Calculated properties

r2SCAN+SOC predicts that a (001)-oriented tetragonal Rh$_{4}$InSn$_{6}$ surface (space group I$\bar{4}$2m) (14.5 Å film) has a theoretical band gap E$_{g}$ of 0.00 eV. PBEsol predicts that the (10-10) surface of Fe7GaAl4 (space group P-3m1) (3.5 Å film) has a theoretical band gap E$_{g}$ of 0.00 eV. PBEsol predicts that the (010) surface of Au6Ag5Sn (space group C2/m) (4.4 Å film) has a theoretical band gap E$_{g}$ of 0.00 eV. HSEsol gives the (010) surface of Be2HgZnS4 (space group Cm) (9.2 Å film) a theoretical band gap E$_{g}$ of 3.12 eV. HSEsol predicts that a (110)-oriented tetragonal MnCo$_{3}$Ga$_{4}$ surface (space group P4/mmm) (7.9 Å film) has a theoretical band gap E$_{g}$ of 0.00 eV. r2SCAN-L gives rhombohedral Pd$_{3}$Ni$_{3}$Ag$_{2}$AuIn$_{6}$ (space group R3) a theoretical band gap E$_{g}$ of 0.00 eV. r2SCAN predicts that PdCu5Zn6 (space group Cmmm) has a theoretical band gap E$_{g}$ of 0.00 eV. In the lab, La3Al (P63/mmc) shows a band gap of 0 eV (a metal, no gap). HSE06 gives D019 La$_{3}$Al a theoretical band gap E$_{g}$ of 0.00 eV.